{"formula": "ordered InAs0.8Sb0.2", "sg": "I-4m2", "xc": "HSE12", "computed E_g^dir [eV]": 0.458}
{"formula": "Cs2PoBrCl5", "sg": "I4mm", "case": "+3% biaxial strain parallel to (100), zero out-of-plane strain", "xc": "rev-vdW-DF2", "computed E_g^dir [eV]": 3.313}
{"formula": "K2SrMgP2", "sg": "P-4m2", "xc": "hybrid DFT (HSE06)", "computed E_g^dir [eV]": 2.079}
{"formula": "lithium peroxide", "sg": "C2/m", "xc": "QSGW", "computed E_g^dir [eV]": 8.242, "lab value": "LiO (P63/mmc): optical gap = 3.0 eV (powder, 295 K, UV/Vis diffuse reflectance)"}
{"formula": "LiCdSeI", "sg": "R3m", "case": "in the unit cell of LiHgSeI", "xc": "r2SCAN-L", "computed E_g^dir [eV]": 1.591}
{"formula": "Al4SnSiS2", "sg": "I-4", "xc": "hybrid DFT (HSE06)", "computed E_g^dir [eV]": 1.846}
{"formula": "Mg2CdZn2S5", "sg": "I-4m2", "case": "(001) biaxial strain, ε = +3%", "xc": "DD-RSH-CAM", "computed E_g^dir [eV]": 3.966}
{"formula": "KLiO", "sg": "Cmce", "case": "+1.5% shear strain between [100] and [010]", "xc": "DD-RSH-CAM", "computed E_g^dir [eV]": 6.240}
{"formula": "CuAlS2", "sg": "P63/mmc", "case": "+1.2% uniaxial strain along [11-20]", "xc": "DFT (r2SCAN)", "computed E_g^dir [eV]": 1.948, "lab value": "unstrained CuAlS2 (chalcopyrite, I-42d): band gap = 3.46 eV"}
{"formula": "P2Se", "sg": "P21/m", "case": "(001) biaxial strain, ε = -0.75%", "xc": "revM11", "computed E_g^dir [eV]": 4.817}
{"formula": "ordered AlP0.4As0.6", "sg": "Cm", "xc": "WC", "computed E_g^dir [eV]": 1.764}
{"formula": "RbSnSe2F", "sg": "P21/m", "xc": "GW (G0W0@r2SCAN)", "computed E_g^dir [eV]": 2.297}
{"formula": "InScO3", "sg": "R3c", "case": "on the lattice of YScO3", "xc": "DFT (LDA)", "computed E_g^dir [eV]": 2.788}
{"formula": "YInGe2O7", "sg": "C2", "xc": "HISS", "computed E_g^dir [eV]": 5.794}
{"formula": "InAl5P6", "sg": "C222", "xc": "hybrid DFT (HSE06)", "computed E_g^dir [eV]": 2.345}
{"formula": "Rb2SeBr4I2", "sg": "C2/m", "xc": "hybrid DFT (HSE06)", "computed E_g^dir [eV]": 2.290, "directional harmonic mean hole mass ⟨1/m_h*⟩⁻¹ [mₑ]": 1.107}
{"formula": "CaZn2P2", "sg": "P-3m1", "case": "uniaxial ε_[11-20] = +4.5%, ε_⊥ = 0", "xc": "GLLB-SC", "computed E_g^dir [eV]": 1.194}
{"formula": "oxygen difluoride", "sg": "I41/amd", "xc": "DFT (LDA)", "computed E_g^dir [eV]": 2.804}
{"formula": "ZrSnO4", "sg": "Cmmm", "xc": "HISS", "computed E_g^dir [eV]": 5.037}
{"formula": "SrZn2O3", "sg": "Immm", "xc": "DFT (LDA)", "computed E_g^dir [eV]": 2.047}
{"formula": "palladium dioxide", "sg": "P63mc", "case": "(0001) biaxial strain, ε = +0.5%", "xc": "DFT (LDA)", "computed E_g^dir [eV]": 1.389}
{"formula": "magnesium orthogermanate", "sg": "Imma", "xc": "MGGAC", "computed E_g^dir [eV]": 4.357, "lab value": "Mg2GeO4 (spinel, Fd-3m): optical gap = 5.1 eV (film, spectroscopic ellipsometry)"}
{"formula": "InPOTeSe2", "sg": "P1", "xc": "DFT (r2SCAN)", "computed E_g^dir [eV]": 1.907}
{"formula": "KH2I", "sg": "P21/m", "xc": "DD-r2SCANH", "computed E_g^dir [eV]": 7.445}